Simulation summary

MnCoPtNi [Pmmm], +1.5% biaxial strain in the (001) plane by HSE06 => density of states within about 0.2 eV of the Fermi energy 0.264 states/eV per atom, spin polarization near the Fermi level -36.38 %, maximum local spin moment 4.234 μB, ΔE vs. the undeformed cell 2.944 meV per atom, average in-plane normal stress (+ tensile, − compressive) 2.218 GPa
lutetium silicide LuSi [Cmcm] by HSE06 => density of states within about 0.2 eV of the Fermi energy 0.360 states/eV per atom
W-Mo-Rh compound WMoRh₂ [P4/mmm] by HSE03 => density of states within about 0.2 eV of the Fermi energy 0.391 states/eV per atom, avg. Fermi velocity vF 8.763 10⁵ m/s
molybdenum nitride MoN [P6₃/mmc], (112̄0) biaxial strain, ε = +1.2% by r2SCAN+SOC => density of states within about 0.2 eV of the Fermi energy 0.362 states/eV per atom, ΔE vs. the undeformed cell 6.929 meV per atom, average in-plane normal stress (+ tensile, − compressive) 9.101 GPa
strontium lanthanum zirconium oxide SrLaZr₂O₆ [I4̄2m], lattice fixed to that of SrLaTi₂O₆ by r²SCAN => density of states within about 0.2 eV of the Fermi energy 0.290 states/eV per atom
yttrium nickel telluride Y₂Ni₂Te [P6̄m2] by HSEsol+SOC => density of states within about 0.2 eV of the Fermi energy 0.714 states/eV per atom
Ti-Co-Al compound Ti₂CoAl₃ [P4/mmm], lattice fixed to that of Mn₂CoAl₃ by WC => density of states within about 0.2 eV of the Fermi energy 0.745 states/eV per atom
Heusler NbCo2Al [Fm-3m], +3% shear strain between [001] and [110] by GGA-PBEsol => density of states within about 0.2 eV of the Fermi energy 0.363 states/eV per atom, avg. Fermi velocity vF 3.038 10⁵ m/s, spin polarization near the Fermi level 49.06 %, maximum local spin moment 1.013 μB, ΔE vs. the undeformed cell 4.452 meV per atom, shear stress τ 3.699 GPa [measured: unstrained NbCo2Al (Fm-3m): ordered moment = 0.67 μB (for Co)]
Ge₂MoSi₂W [C2/m] by r²SCAN => density of states within about 0.2 eV of the Fermi energy 0.105 states/eV per atom, Drude ħω_p (rms average over x, y and z) 2.422 eV, ⟨ρλ⟩ (orientational average) 53.81 10⁻¹⁶ Ω m²
Ca-Ag-La compound CaAg₂La [Fm3̄m] by MN12-L => density of states within about 0.2 eV of the Fermi energy 0.747 states/eV per atom, avg. Fermi velocity vF 4.372 10⁵ m/s
BaRhIrSi2 [I-4m2] by r2SCAN+rVV10+SOC => density of states within about 0.2 eV of the Fermi energy 0.222 states/eV per atom
C₂N₂Nb₃V [P3m1] by r2SCAN+SOC => density of states within about 0.2 eV of the Fermi energy 0.576 states/eV per atom